Calculated properties

Within r2SCAN + spin-orbit coupling, K2MnVF6 (Fm-3m, No. 225) is found to have a spin-only saturation magnetization μ₀M_s of 0.16 T.
Zr4Mn2In5 (P2/m, No. 10) was studied in r2SCAN + spin-orbit coupling, where its spin-only saturation magnetization μ₀M_s equals 0.24 T.
Within r2SCAN + spin-orbit coupling, τ-boride Co21Al2B6 is found to have a spin-only saturation magnetization μ₀M_s of 1.09 T.
Fe2Ni5Al (I4/mmm, No. 139) was studied in r2SCAN + spin-orbit coupling, where its spin-only saturation magnetization μ₀M_s equals 1.03 T.
MnV4Se8 (F-43m) was studied in r2SCAN + spin-orbit coupling, where its spin-only saturation magnetization μ₀M_s equals 0.46 T.
Within r2SCAN + spin-orbit coupling, V4SiTe8 (F-43m) is found to have a spin-only saturation magnetization μ₀M_s of 0.27 T.
Within r2SCAN + spin-orbit coupling, ZrCrFe (C2/m) is found to have a spin-only saturation magnetization μ₀M_s of 0.45 T.
Within r2SCAN + spin-orbit coupling, YHfCo4 (F-43m, No. 216) is found to have a spin-only saturation magnetization μ₀M_s of 0.50 T.
Within r2SCAN + spin-orbit coupling, Nb3Cr3N (Fd-3m) is found to have a spin-only saturation magnetization μ₀M_s of 0.08 T.
Ti2FeNi9 (P4/mmm, No. 123) was studied in r2SCAN + spin-orbit coupling, where its spin-only saturation magnetization μ₀M_s equals 0.47 T.
Within r2SCAN + spin-orbit coupling, Fe2CoSn (F-43m) is found to have a spin-only saturation magnetization μ₀M_s of 1.40 T.
Within r2SCAN + spin-orbit coupling, NbFe4In (F-43m, No. 216) is found to have a spin-only saturation magnetization μ₀M_s of 1.12 T.
Ta3Co20B6 (Fm-3m, No. 225) was studied in r2SCAN + spin-orbit coupling, where its spin-only saturation magnetization μ₀M_s equals 0.92 T.
Experimentally, CoPt6Cu (alloy, Pm-3m) has a saturation moment per atom of 0.35 μB (5 K, SQUID magnetization at 5 T). Within r2SCAN + spin-orbit coupling, CoPt6Cu (Fm-3m) is found to have a spin-only saturation magnetization μ₀M_s of 0.32 T.
ScHfCo2 (Fm-3m, No. 225) was studied in r2SCAN + spin-orbit coupling, where its spin-only saturation magnetization μ₀M_s equals 0.21 T.
K2NaNiF6 (I4/mmm, No. 139) was studied in r2SCAN + spin-orbit coupling, where its spin-only saturation magnetization μ₀M_s equals 0.09 T.